Calculated properties

Within BEEF-vdW, the As₂Cs₅Cu(10-10) surface in R-3m (d_slab = 7.1 Å) (remark: doubtful: it includes the strain energy of another functional's geometry) is found to have a specific surface energy of 0.17 J/m2.

Within DFT (r2SCAN), the GeNiV(010) surface in P2₁/m (d_slab = 4.0 Å) is found to have a specific surface energy of 2.01 J/m2.

A neutral Ni-on-Mn antisite (next to 4 Mn, 4 Ni and 4 Pt) in Mn3Fe3Pt2Ni4 in P2/m (36-atom cell) was studied in r2SCAN-L, where its N(E) within ~0.4 eV of EF equals 0.705 states/eV per atom, its spin polarization around the Fermi energy equals -27.19 %, its M_tot per cell equals 47.19 μB and its maximum site-projected spin moment equals 3.500 μB.

Within DFT (r2SCAN), CoInNiSb in P2₁ is found to have a unit-cell edge length a of 4.899 angstrom, a b-axis length of 4.977 angstrom, a lattice parameter c of 5.181 angstrom, a calculated density of 9.353 g cm⁻³, an average nearest-neighbor distance of 2.529 angstrom and an angle between the a and c axes of the conventional cell of 95.41 °.

A Ni-for-Pd substitution (NiPd) in NbPdSi in Pnma (1 of 8 replaced) was studied in r2SCAN+rVV10, where its substitutional energy equals 0.05 eV.

Within AM05, Hg8S6TeSe in Pm is found to have a calculated bandgap energy of 0.00 eV.

Within MS-B86bl, a Bi-for-Si substitution (BiSi) in ordered Ba₀.₅Ca₀.₅CuSi in P-3m1 (1 of 8 replaced) (remark: doubtful: it includes the strain energy of another functional's geometry) is found to have a substitutional energy of -0.61 eV.

A neutral Se antisite on the Mo site (SeMo) (next to 1 S and 5 Se) in ordered W₀.₄Mo₀.₆SSe in Cm (30-atom supercell) was studied in r2SCAN+D3(BJ), where its mean outward relaxation of the nearest neighbours around the defect equals 0.106 angstrom and its largest atomic shift in the host crystal equals 0.195 angstrom.

AlPbTi₆ in P-3m1 was studied in DFT (PBEsol), where its bulk elastic modulus equals 121 GPa.

Within MS-PBEl, a Bi-for-Sn substitution (BiSn) (next to 6 S) in S₂SnTe₂Zr in P3m1 (1 of 8 replaced) (remark: doubtful: it includes the strain energy of another functional's geometry) is found to have a substitutional energy of 0.57 eV.

the CoNiPd(001) surface in C2/m (d_slab = 10.1 Å) was studied in DFT (PBEsol), where its N(E) within ~0.2 eV of EF equals 1.054 states/eV per atom, its spin polarization around the Fermi energy equals -73.30 % and its maximum site-projected spin moment equals 1.981 μB.

Within OFR2, a Lu-for-Rh substitution (LuRh) in RhTi₂ in I4/mmm (1 of 9 replaced) is found to have a N(E) within ~0.4 eV of EF of 0.897 states/eV per atom.

the FeGe₂NaO₆ pyroxene(001) surface (d_slab = 10.5 Å) was studied in hybrid DFT (HSE06) (remark: not the ground state), where its IP equals 7.35 eV.

Within hybrid DFT (HSE06), the HfZr₂(10-10) surface in P6/mmm (d_slab = 17.1 Å) is found to have a calculated bandgap energy of 0.00 eV. When bulk HfZr2 (phase not stated) is measured, the band gap is 0 eV (a metal, no gap).

Within r2SCAN-L, Sb substituting for Te (site 1 of 3) in NbW3S5Te3 in P3m1 (1 in 12) (remark: doubtful: it includes the strain energy of another functional's geometry) is found to have a substitutional energy of 1.03 eV.

A Br-for-S substitution (BrS) (site 1 of 3) in AgCu₂PS₄ in Pmn2₁ (1 of 16 replaced) was studied in r2SCAN+D3(BJ)-ATM, where its substitutional energy equals 0.93 eV.

Within DFT (r2SCAN), Sc₃Te₄ in Pbam is found to have a unit-cell edge length a of 6.811 angstrom, a b-axis length of 14.36 angstrom and a lattice parameter c of 4.158 angstrom.

Within DFT (r2SCAN), a (100) film of MgAgCu2 (about 10 Å thick ({110} on the underlying tetragonal axes), with Pd for the outermost Ag) (remark: doubtful) is found to have a work function φ of 4.05 eV.

Within PBEsol+DMFT, BaCF₂MnO₃ in P6₃/m is found to have a largest persistent d-electron local moment in the paramagnet of 4.880 μB and a largest instantaneous d-shell magnetic moment of 4.891 μB.

the Al₂Fe₃Si(10-10) surface in P6₃/mmc (d_slab = 4.1 Å) was studied in DFT (PBEsol), where its calculated bandgap energy equals 0.00 eV.

Within HSE03, the (100) surface of Cs2VF4 in I4/mmm (10.6 Å film) (remark: not the ground state) is found to have a maximum site-projected spin moment of 2.450 μB.

Within hybrid DFT (HSE06), the (100) surface of CsSrCl3 in P4/mbm (11.6 Å film) is found to have a calculated bandgap energy of 5.90 eV.

A 2D sheet of PtSe₆SnV in Cm (2-layer stack) was studied in DFT-LDA, where its work function φ equals 5.60 eV.

Within MS-PBEl, the AuBaGa₂Mg(010) surface in Imm2 (d_slab = 11.4 Å) is found to have a N(E) within ~0.2 eV of EF of 0.603 states/eV per atom.

Within DFT (r2SCAN), AgMo₉Pt₂ in P2/m is found to have a unit-cell edge length a of 5.594 angstrom, a b-axis length of 3.958 angstrom and a lattice parameter c of 8.843 angstrom.

Hf substituting for Ga (site 1 of 2) in GaSe in P-6m2 (1 in 16) was studied in r2SCAN+D3(BJ)-ATM, where its calculated largest gap near EF equals 0.965 eV and its calculated highest occupied to lowest unoccupied eigenvalue gap equals 0.000 eV. As measured, undoped GaSe (P-6m2) has a band gap of 2.03 eV (300 K, quoted from Bube 1960).

Within BLYP+D3, AlMg₂NaSe₄ in I-42m is found to have an electron effective mass m* of 0.21 m0.

A P-for-Si substitution (PSi) (site 1 of 7) in ordered Sn₀.₂₅Ge₀.₃₁₂₅Si₀.₄₃₇₅ in Cm (1 of 14 replaced) was studied in HSE12, where its N(E) within ~0.4 eV of EF equals 0.143 states/eV per atom.

Within DFT (PBEsol), a neutral vanadium antisite on the Mg site (site 1 of 3) in FeMg₆O₈V in P4/mmm (32-atom supercell, referenced to the pure elements) is found to have a formation energy E_f of 2.45 eV.

Cl substituting for O (1-fold site) in BaH5O3Br in P4/nmm (1 in 12) was studied in SevenNet-l3i5+D3(BJ) (machine-learned potential), where its substitutional energy equals 1.50 eV.

the Rh₄Ru(10-11) surface in R-3m (d_slab = 4.6 Å) was studied in DFT (r2SCAN), where its specific surface energy equals 2.66 J/m2.

The (001) surface of Ni8Te in I4/mmm (7.2 Å film) was studied in DFT (r2SCAN), where its total magnetic moment per atom equals 0.53 μB per atom.